{"compound": "MoFeNi2", "space_group": "Pmmm", "system": "+3% biaxial strain in the (001) plane", "method": "DFT-LDA", "magnetization M [μB/atom]": 0.00}
{"compound": "tetragonal NbO4Sc", "space_group": "P-4m2, #115", "method": "GGA-PBEsol", "calculated E_g^dir [eV]": 2.106, "measured": "NbO4Sc (monoclinic wolframite-type, P2/c): band gap 4.8 eV (powder, UV-vis diffuse reflectance)"}
{"compound": "Sr2Ta2O7", "space_group": "Fd-3m", "method": "mBJ", "calculated E_g^dir [eV]": 2.360, "measured": "Sr2Ta2O7 (Cmcm): band gap 4.55 eV (powder)"}
{"compound": "tetragonal C3GePb4", "space_group": "P-4m2, #115", "system": "at p = 2 GPa", "method": "DFT-LDA", "remark": "doubtful", "D(E) averaged from about 0.2 eV below to about 0.2 eV above E_F [states/eV per atom]": 0.165}
{"compound": "tetragonal AsBiFe2K", "space_group": "I4mm, #107", "method": "WC", "magnetization M [μB/atom]": 0.80}
{"compound": "hexagonal AsGa", "space_group": "P6_3/mmc, #194", "method": "GFN1-xTB (tight binding)", "elastic-constant Debye temperature T_D [K]": 197.4, "measured": "AsGa (F-43m): Debye temperature 360 K (effective value at 300 K)"}
{"compound": "BaPtSi3", "space_group": "I4mm", "system": "-1.5% uniaxial strain along [001]", "method": "GGA-PBEsol", "remark": "without LO-TO splitting", "ω_max(Γ) [cm⁻¹]": 359}
{"compound": "cubic PbZrO3", "space_group": "Pm-3m", "method": "PBE0", "calculated bandgap [eV]": 4.15}